DFT results

RbMgN3O6 [R3, no. 146]
functional: HSE06
theoretical band gap: 4.66 eV

rutile SnO2 [P42/mnm], +1.5% biaxial strain in the (100) plane
functional: HSE06
theoretical band gap: 2.74 eV
experimental value: unstrained SnO2 (P42/mnm): band gap 3.6 eV (300 K, optical)

ordered Mo0.75W0.25Ge2 [Immm, no. 71]
functional: PET-OMAD-S (machine-learned potential)
ω_max(Γ) of the simulation cell: 252.9 cm-1
WGe2–MoGe2 mixing energy (I4/mmm endmembers as reference): -0.275 meV per atom

AgPbAlTe3 [Cm, no. 8], fixed AgCdAlTe3 cell
functional: r2SCAN+rVV10
theoretical minimum direct band gap: 1.119 eV